Simulation summary

We ran DFT (r2SCAN) on MnNiAl2 (P4/mmm) and found that its density of states within about 0.2 eV of the Fermi energy is 0.476 states/eV per atom, its mean carrier speed at the Fermi energy is 4.644 10⁵ m/s, its spin polarization near E_F is 8.59 % and its largest single-site spin moment (m_max) is 2.827 μ_B. We ran PBE+D3 on Cu2 La2 Mg1 (#127) and found that its calculated E_gap is 0.00 eV. We ran PBE+D3(BJ) on Bi8 In1 Li1 Te14 (#10) (under uniaxial strain of -3% in the [010] direction) and found that its longest center-to-vertex distance in the Bi coordination polyhedron is 3.298 Å and its avg. transverse strain ε_T is 0.953 %. We ran DFT (PBEsol) on Au1 O8 Sb1 Te2 (#3) and found that its calculated E_gap is 0.66 eV. When cubic LaAlO3 (Pm-3m) is calculated with DFT (PBEsol), the average volume per atom is 10.8 Å³/atom. When it is measured, the volume is 11.08 Å³/atom (diffraction). When C1 Hf2 N2 Zr1 (#44) is calculated with DFT (LDA), the density of states within about 0.2 eV of the Fermi energy is 0.261 states/eV per atom. We ran GFN1-xTB (tight binding) on rock-salt TiN (Fm-3m) (+1.6% biaxial strain in the (111) plane) and found that its strain-induced change in total energy is 6.152 meV atom⁻¹ and its average in-plane stress (tensile positive) is 5.900 GPa. We ran DFT (PBE) on a 2D form of Cu1 O1 (in the SnO lattice) and found that its density of states within about 0.2 eV of the Fermi energy is 0.471 states/eV per atom. When MnSe2 (Pa-3) is calculated with DFT (PBEsol), the density of states within about 0.4 eV of the Fermi energy is 0.734 states/eV per atom, the spin polarization near E_F is -87.77 % and the largest single-site spin moment (m_max) is 1.138 μ_B. In the lab, MnSe2 (pyrite, Pa-3) shows an ordered moment of 5 μB (for Mn). We ran PET-MAD-S 1.6 (machine-learned potential) on Cd1 F2 (#136) (ε_biax = +2.4% in the (001) plane) and found that its strain-induced change in total energy is 4.649 meV atom⁻¹ and its average in-plane stress (tensile positive) is 2.018 GPa. When Hf4 N5 Zr1 (#139) (ε_biax = -1% in the (001) plane) is calculated with PET-MAD-S 1.6 (machine-learned potential), the strain-induced change in total energy is 4.290 meV atom⁻¹ and the average in-plane stress (tensile positive) is -6.010 GPa. We ran CHGNet 0.3.0 (machine-learned potential) on SrTiO3 (P63/mmc) (+1.2% biaxial strain in the (0001) plane) and found that its average volume per atom is 12.9 Å³/atom. Experiment gives unstrained SrTiO3 (Pm-3m) a volume of 11.91 Å³/atom (diffraction).